First-principles data

| formula | space group | theory | result | observed |
|---|---|---|---|---|
| rhodium niobium selenide RhNb₃Se₆ | #182 | r2SCAN meta-GGA | D_calc 7.13 g/cm^3; energy relative to the most stable decomposition products 26 meV/atom; E_coh per atom 4.91 eV/atom; total DOS at the Fermi energy 0.45 per eV per atom | - |
| Mg(SCN)₂ | #58 | r2SCAN meta-GGA | D_calc 1.91 g/cm^3; E_coh per atom 4.87 eV/atom | - |
| LuScO2I2 | Pma2 | optB86b-vdW | atomic volume 23 Å3/atom | - |
| defect chalcopyrite HgGa₂Se₄ | - | evGW0 | computed band gap 2.2 eV | band gap = 1.95 eV |
| CsRb(OCN)₂ | #28 | HSE06 hybrid DFT | computed band gap 6.1 eV | - |
| NaPF6 | P42/mcm | r2SCAN meta-GGA | D_calc 3.02 g/cm^3; E_coh per atom 4.15 eV/atom | NaPF6 (cubic, Fm-3m): density = 2.505 g/cm³ |
| lithium calcium gallium nitride LiCaGaN₂ | #14 | Boltzmann equation in r²SCAN | r2SCAN direction-averaged lattice thermal conductivity κ_L at room temperature 8.1 W/m·K | - |
| NaInS2 | R-3m | a calculation of effective masses (r²SCAN on HSE06's structure, without spin-orbit coupling) | avg. m_h* 0.95 m0; conduction-band density of states effective mass 0.96 m0; m*_e along the lightest axis 0.38 m0; heaviest principal electron mass 0.64 m0; vertical energy gap from the conduction band edge to the next band up 2.57 eV; density of states effective mass of holes m_dh 5.52 m0 | - |